ordered Sc0.4Ga0.6N (Imm2), in the Sc2Al3N5 lattice
functional: r²SCAN+rVV10
calculated band gap: 2.8 eV

Ag2CdGeS4 (I-4)
functional: LDA
calculated band gap: 0.7 eV
lab value: Ag2CdGeS4 (orthorhombic, Pna2_1, Pna21): band gap 2.32 eV

YWO4 (Cmmm), -3% (001) biaxial strain, out-of-plane dimension fixed
functional: BEEF-vdW
calculated band gap: 0.0 eV

Mn3HgS3Te (Pmm2)
functional: HSE06
remark: not the ground state
calculated band gap: 1.1 eV

NiAu3In2 (P-3m1)
functional: HISS
calculated band gap: 0.0 eV

ordered Mg0.4Cd0.2Zn0.4Te (I-4m2)
functional: HSE06
calculated band gap: 2.2 eV

2H-Si0.5Ge0.5, +2.4% (0001) biaxial strain, out-of-plane dimension fixed
functional: MS1
calculated band gap: 0.7 eV
lab value: Si0.5Ge0.5 (alloy, amorphous): optical gap 1.43 eV (film, hydrogenated a-Si,Ge:H, about 50 at.% Ge, magnetron sputtered, Tauc plot)

4H-Cu (P63/mmc)
functional: HSEsol
calculated band gap: 0.0 eV
lab value: Cu (Fm-3m): band gap 0 eV (a metal, no gap)

Zr5ScC3 (Cm)
functional: PBEsol
calculated band gap: 0.0 eV

half-Heusler NbCoSn
functional: HSE06
calculated band gap: 1.5 eV

ordered Sn0.5Ge0.25Si0.25 (R3m)
functional: evGW0@r²SCAN
calculated band gap: 0.6 eV

copper(II) metasilicate (Pmma), under uniaxial strain of +1.5% in the [010] direction
functional: LC-ωPBE
remark: not the ground state
calculated band gap: 9.0 eV
lab value: unstrained CuSiO3 (dehydrated dioptase, R-3): band gap 3.52 eV (powder, 300 K, UV-VIS reflectance)

MgCu2SiS4 (Pmn21)
functional: HSE06
calculated band gap: 3.1 eV
lab value: band gap 3.2 eV (orthorhombic)

SrYScTe4 (P2/m), +0.8% (001) biaxial strain
functional: GW (G₀W₀@r²SCAN)
calculated band gap: 1.8 eV

BaO4Br2 (Ccce)
functional: HSE06+D3
calculated band gap: 3.4 eV

V3NbN4 (I4/mmm)
functional: HSE06
calculated band gap: 0.0 eV

ordered Sn0.5Ge0.5S2 (I-4), +3% (100) biaxial strain
functional: r²SCAN
calculated band gap: 2.5 eV

Ta6IrPd (I4/mmm)
functional: HSE06
calculated band gap: 0.0 eV

Nb3MoS8 (R3m), -3% (0001) biaxial strain
functional: rVV10
calculated band gap: 0.0 eV

VCo3Ga2 (P4/mmm)
functional: HSE06
calculated band gap: 0.0 eV

ordered Al0.5In0.5NbO4 (Cm)
functional: r²SCAN
calculated band gap: 3.7 eV

Ag2ScBO4 (I-4), shear strain of +1.2% between the [100] and [001] directions
functional: HSE06
calculated band gap: 2.4 eV

ScTiRh (P-62m)
functional: HSE06
calculated band gap: 0.0 eV

mercury monoxide (R3m)
functional: PBEsol
calculated band gap: 0.0 eV
lab value: HgO (Pnma): band gap 2.19 eV (powder, photoconductivity)

SiH3I (Pmn21)
functional: HSE06+D3
calculated band gap: 4.8 eV

W2MoS6 (Cm), +2.4% (001) biaxial strain
functional: GFN1-xTB (tight binding)
remark: doubtful: it relaxed to a cell whose proportions differ from the given one's by over 8%
calculated band gap: 1.4 eV

Cd3Hg3Se2Te4 (Cm), under uniaxial strain of +2.4% in the [010] direction
functional: optB88-vdW
calculated band gap: 0.0 eV

ordered Sn0.125Ge0.875 (Pmm2)
functional: GFN1-xTB (tight binding)
calculated band gap: 0.0 eV
lab value: Sn0.125Ge0.875 (alloy, Fd-3m): band gap 0.46 eV (film, 295 K, photoluminescence peak)

Ag2GaBTe4 (I-4)
functional: HSE12s
calculated band gap: 1.8 eV

CdI2-type nickel(IV) oxide, shear strain of +3.6% between the [1-100] and [0001] directions
functional: DSH
calculated band gap: 3.2 eV

SbAlB2P4 (Pm), in the GaAlB2P4 lattice
functional: HSE06
calculated band gap: 0.0 eV

ordered Mg0.2Cd0.8S (R3m)
functional: rev-vdW-DF2
calculated band gap: 1.2 eV